We ran HSE06 on Be(H$_{2}$PO$_{2}$)$_{2}$ (beryllium hypophosphite) (space group I$\bar{4}$2d, No. 122) and found that its calculated smallest direct band-gap energy E$_{g}$,dir is 7.16 eV.
When KC2N3 (space group Imm2) is calculated with HSE06, the calculated smallest direct band-gap energy E$_{g}$,dir is 5.25 eV.
We ran PBE on Cs$_{5}$IMnS$_{3}$ (space group P1, No. 1) and found that its calculated smallest direct band-gap energy E$_{g}$,dir is 1.02 eV.
We ran r²SCAN+U on CrCsF$_{4}$ (space group C2/c, No. 15) and found that its calculated smallest direct band-gap energy E$_{g}$,dir is 3.65 eV.
When AlO$_{6}$RuSr$_{2}$ (space group Fm$\bar{3}$m, No. 225) is calculated with r²SCAN+rVV10, the calculated smallest direct band-gap energy E$_{g}$,dir is 0.92 eV.
We ran r²SCAN+rVV10 on HgVF6 (space group P-1) and found that its calculated smallest direct band-gap energy E$_{g}$,dir is 0.80 eV.
We ran HSE06 on AlF$_{6}$RbSr (space group I$\bar{4}$, No. 82) and found that its calculated smallest direct band-gap energy E$_{g}$,dir is 9.14 eV and its density ρ is 3.75 g/cm³.
When Cr$_{3}$NaS$_{3}$ (space group P6$_{3}$/m, No. 176) is calculated with r²SCAN+rVV10, the calculated smallest direct band-gap energy E$_{g}$,dir is 1.00 eV.
When Hg2SiO4 (space group P42/n) is calculated with HSE06, the calculated smallest direct band-gap energy E$_{g}$,dir is 4.52 eV, the density ρ is 5.47 g/cm³ and the energy relative to competing phases is 34 meV per atom.
When C4Cl4 (space group P-1) is calculated with HSE06, the calculated smallest direct band-gap energy E$_{g}$,dir is 3.39 eV.
When BaCu2Se2 (Pnma) is measured, the band gap is 1.63 eV (diffuse reflectance). When BaCu$_{2}$Se$_{2}$ (space group I4/mcm, No. 140) is calculated with HSE06, the calculated smallest direct band-gap energy E$_{g}$,dir is 1.24 eV.
We ran r2SCAN on Ba$_{2}$LaO$_{6}$Ta (space group I4/m, No. 87) and found that its calculated smallest direct band-gap energy E$_{g}$,dir is 4.24 eV.
When Cd$_{5}$Li$_{4}$S$_{3}$Se$_{4}$ (space group I$\bar{4}$m2, No. 119) (no spin) is calculated with r2SCAN, the calculated smallest direct band-gap energy E$_{g}$,dir is 1.50 eV.
We ran HSE06 on Br$_{3}$TlZn (space group Pm$\bar{3}$m, No. 221) and found that its calculated smallest direct band-gap energy E$_{g}$,dir is 2.28 eV.
When As$_{2}$O$_{6}$Sr (space group P$\bar{3}$1m, No. 162) is calculated with HSE06, the calculated smallest direct band-gap energy E$_{g}$,dir is 5.86 eV.
We ran HSE06 on CsH4F5 (space group Fdd2) and found that its calculated smallest direct band-gap energy E$_{g}$,dir is 9.72 eV.
In experiments on Al2Se3 (wurtzite, P63mc), the band gap is 3.1 eV (298 K). In experiments on Al2Se3 (α), the density is 3.91 g/cm³. When Al$_{2}$Se$_{3}$ (aluminum selenide) (space group Cmc2$_{1}$, No. 36) is calculated with HSEsol, the calculated smallest direct band-gap energy E$_{g}$,dir is 3.38 eV, the density ρ is 3.91 g/cm³ and the energy relative to competing phases is 41 meV per atom.
When Rb2Hg3S4 (space group Ibam) is calculated with HSE06, the calculated smallest direct band-gap energy E$_{g}$,dir is 2.78 eV.
When FeS2 (space group R-3m) (no spin) is calculated with PBE, the calculated smallest direct band-gap energy E$_{g}$,dir is 0.88 eV.
We ran r2SCAN on NaVWO6 (space group Cm) and found that its calculated smallest direct band-gap energy E$_{g}$,dir is 3.26 eV.
We ran r²SCAN+rVV10 on Br$_{2}$ClCr$_{3}$Se$_{3}$ (space group P31m, No. 157) and found that its calculated smallest direct band-gap energy E$_{g}$,dir is 1.56 eV.
When AlPO$_{4}$ (aluminum phosphate) (space group P$\bar{1}$, No. 2) is calculated with HSE06, the calculated smallest direct band-gap energy E$_{g}$,dir is 7.55 eV.
When KMn$_{3}$O$_{4}$ (space group I$\bar{4}$, No. 82) is calculated with HSE06, the calculated smallest direct band-gap energy E$_{g}$,dir is 2.52 eV and the density ρ is 4.08 g/cm³.
When LiRaBi (space group P63/mmc) is calculated with HSE06, the calculated smallest direct band-gap energy E$_{g}$,dir is 0.86 eV.
Experimentally, ZnCo2O4 (Fd-3m) has an optical gap of 2.26 eV (film, optical transmission). We ran r²SCAN+U on ZnCo$_{2}$O$_{4}$ (zinc cobaltite) (space group Fd$\bar{3}$m, No. 227) and found that its calculated smallest direct band-gap energy E$_{g}$,dir is 2.69 eV.
We ran r2SCAN on double perovskite La$_{2}$MgO$_{6}$Rh and found that its calculated smallest direct band-gap energy E$_{g}$,dir is 0.19 eV.
We ran HSE06 on Ca5P3H (space group P63/mcm) and found that its calculated smallest direct band-gap energy E$_{g}$,dir is 1.41 eV.
We ran HSE06 on Br$_{2}$LiO$_{4}$Sb$_{3}$ (space group Amm2, No. 38) and found that its calculated smallest direct band-gap energy E$_{g}$,dir is 3.50 eV.
When NaMnF$_{3}$ (sodium manganese trifluoride) (space group Imma, No. 74) is calculated with HSE06, the calculated smallest direct band-gap energy E$_{g}$,dir is 4.85 eV.
We ran HSE06 on barite-type calcium sulfate (space group Pnma, No. 62) and found that its calculated smallest direct band-gap energy E$_{g}$,dir is 8.17 eV.
When CuH$_{2}$K (space group I4/mcm, No. 140) is calculated with HSE06, the calculated smallest direct band-gap energy E$_{g}$,dir is 2.75 eV.
We ran r²SCAN+U on F$_{7}$HfMnRb (space group Cmcm, No. 63) and found that its calculated smallest direct band-gap energy E$_{g}$,dir is 5.35 eV.